Formula; Space group; Case; experiment; Theory; Remark; Result
Al2SiO5; Pnnm; -; band gap 9.2 eV (andalusite, 300 K, normal-incidence specular reflectance); evGW0 from r2SCAN; -; minimum direct band gap (evGW0) 8.74 eV
1T-RhTe2; P-3m1; (0001) surface; -; learned potential, on a structure that it relaxed and DFT didn't; -; "adsorption energy of atomic carbon with the structure optimized and evaluated by a machine-learning potential 4.66 eV; MLIP adsorption energy of CH3 (MLIP-relaxed structure) 0.62 eV; carbon adsorption energy minus CH3 adsorption energy, relaxed and evaluated with a machine-learning interatomic potential 4.04 eV"
Cu2Ca3Si2; C2/m; -; -; r2SCAN meta-GGA; -; magnetization M 0.00 μB/atom
TaC on 2.5 nm HfO2 and 0.5 nm SiO2, oxygen plane with 3 N, contact plane with 4 V; -; -; -; Tsu-Esaki tunnelling with the PBEsol/HSE06 barrier and PBEsol band mass; -; log₁₀ J_g -5.22 A/cm²
LiMgPtSb; F-43m; -; -; r2SCAN+rVV10; -; ΔH_f -0.65 eV/atom
osmium (0001) facet at a temperature of 280 °C, a pressure of 10000 Pa and a strain of +1.8%; -; -; -; RPBE; counted from water less hydrogen; ΔE_O -0.18 eV
L21 FeRu2Si; -; double counting: fixed, kelvin: 600; -; PBEsol+DMFT at 600 K with a fixed double counting, paramagnetic; -; "DMFT bandgap E_g in the PM phase 0.0 eV; largest PM-state long-lived site magnetic moment along one axis calculated with DMFT 2.7 μB; largest single-axis instantaneous local moment from dynamical mean-field theory 2.88 μB"
RhNb; P4/mmm; (112) face; -; DFT (PBE); -; surface formation energy 2.33 J/m²
ZnSb2O6; P42/mnm; -; band gap 3.38 eV (tri-rutile, single crystal, optical absorption); r2SCAN+rVV10; -; calculated band-gap energy 1.67 eV
CdSb2O4; Pbcn; -; -; r2SCAN+D4; -; ΔH_f -1.39 eV/atom
Al23O27N5; R3m; -; Al23O27N5 (ALON, cubic, Fd-3m): density 3.69 g/cm³ (ceramic, 293 K); r2SCAN meta-GGA; -; "D_calc 3.70 g cm⁻³; decomposition energy ΔE_d (compound minus competing phases) 54 meV per atom; crystal binding energy relative to isolated atoms 6.28 eV/atom"
DyRbO2; R-3m; -; volume 16.96 Å³/atom (diffraction); r2SCAN meta-GGA; -; average volume per atom 17.1 Å^3/atom
half-Heusler NbRuSb; F-43m; -; -; r2SCAN meta-GGA; -; calculated band-gap energy 0.57 eV
magnesium-doped CuAlO2 with a dopant concentration of 10^20.3 cm⁻³, grown at 630 °C with anion and copper shares of 0.6 and 1 respectively; -; -; -; VASP (PBEsol); an upper limit; log10 of the compensating charge concentration in cm⁻³ 12
2 nm of TiN with Σ5(210) boundaries lined with Sc and Cl; -; -; -; our DFT code (PBE) with saddles; -; "log₁₀(τ/h) 4.10; solution energy of copper 1.29 eV; E_m(Cu) 0.552 eV; γ_GB 0.143 J/m²"
Th3O4NF; P3m1; -; -; the Bethe-Salpeter equation (on r2SCAN's bands); -; "Bethe-Salpeter binding energy E_b of the first singlet exciton 0.659 eV; energy offset ΔE of the lowest optically bright exciton from the lowest singlet state 340 meV; total oscillator strength of the first bright excitonic transition 0.76 per nm³; polarization-maximized oscillator strength of the lowest bright excitonic transition 1.1 per nm³; exciton singlet–triplet splitting 83.3 meV"